Calculated properties

Re3HSe4 (C2/m) by HSE06 -> calculated least direct gap 1.99 eV, calculated band gap with spin-orbit coupling 1.44 eV
monoclinic Cr4S5Se (C2) by HSE06 -> calculated least direct gap 1.40 eV
orthorhombic Mg2N4SiZn2 (Cmcm) by r2SCAN -> calculated least direct gap 1.99 eV
orthorhombic Ag2GeO3 (Pnma), spin-restricted by r2SCAN+rVV10 -> calculated least direct gap 0.28 eV
BaGd2PdO5 (P4/mbm) by HSE06 -> calculated least direct gap 4.08 eV
triclinic BeH6Rb2Sr (P-1) by r2SCAN -> calculated least direct gap 3.63 eV
Zr3MoN6 (Cmc21) by r2SCAN -> calculated least direct gap 2.09 eV
MgReF6 (R-3) by HSE06 -> calculated least direct gap 5.74 eV
FeNbO2F4 (P21) by r2SCAN+U+rVV10 -> calculated least direct gap 3.48 eV
orthorhombic BaN8Si6 (Imm2) by HSE06 -> calculated least direct gap 4.93 eV
Ag7Mg7Fe3AlO3F27 (P3) by r2SCAN+U -> calculated least direct gap 1.32 eV
rhombohedral BeF6Si (R-3) by r2SCAN -> calculated least direct gap 9.66 eV
HgZnS2 (Pna21) by HSE06 -> calculated least direct gap 1.75 eV
CaLa2IrO6 (C2/m) by r2SCAN -> calculated least direct gap 0.54 eV
monoclinic Al5B3C6 (Cm) by HSE06 -> calculated least direct gap 2.57 eV
SrTaSO7 (Cm) by r2SCAN -> calculated least direct gap 1.52 eV
Si2N3H (P63/m) by HSE06 -> calculated least direct gap 3.67 eV
orthorhombic BiLa3O6 (Cmc2_1) by HSE06 -> calculated least direct gap 3.09 eV, calculated band gap with spin-orbit coupling 2.87 eV
Lu3CuO5 (P21/c) by r2SCAN -> calculated least direct gap 2.55 eV
ZrSi2S6 (P-3m1) by r2SCAN+rVV10 -> calculated least direct gap 1.43 eV
RbNbO3 (P4mm) by HSE06 -> calculated least direct gap 4.07 eV
hexagonal AlFeMo2Na2O10 (P-6m2) by r2SCAN -> calculated least direct gap 0.40 eV
monoclinic AgS2Sb (P2_1/c) by HSE06 -> calculated least direct gap 1.37 eV; vs observed: AgS2Sb (miargyrite, monoclinic, Cc): band gap 1.72 eV (powder, diffuse reflectance spectroscopy)
triclinic F8SbV (P1) by r2SCAN+rVV10 -> calculated least direct gap 1.46 eV
RhSCl (F-43m) by HSE06 -> calculated least direct gap 2.23 eV
orthorhombic CaO6V2 (Cmce) by HSE06 -> calculated least direct gap 4.54 eV
triclinic C20H18O2N4 (P-1) by HSE06+D3 -> calculated least direct gap 1.66 eV, density 1.31 g/cm³, energy above competing phases 389 meV/atom
monoclinic CsI4In (P2_1/c) by HSEsol -> calculated least direct gap 3.19 eV, density 4.48 g/cm³, energy above competing phases -30 meV/atom
rhombohedral CrO3V (R3c) by r2SCAN+U -> calculated least direct gap 1.55 eV
monoclinic BiGa2O5 (Pc) by r2SCAN+rVV10 -> calculated least direct gap 0.33 eV
triclinic B6Be2O11 (P-1) by HSE06 -> calculated least direct gap 9.36 eV
Lu3RhO6 (R-3) by HSE06 -> calculated least direct gap 3.90 eV, calculated band gap with spin-orbit coupling 3.89 eV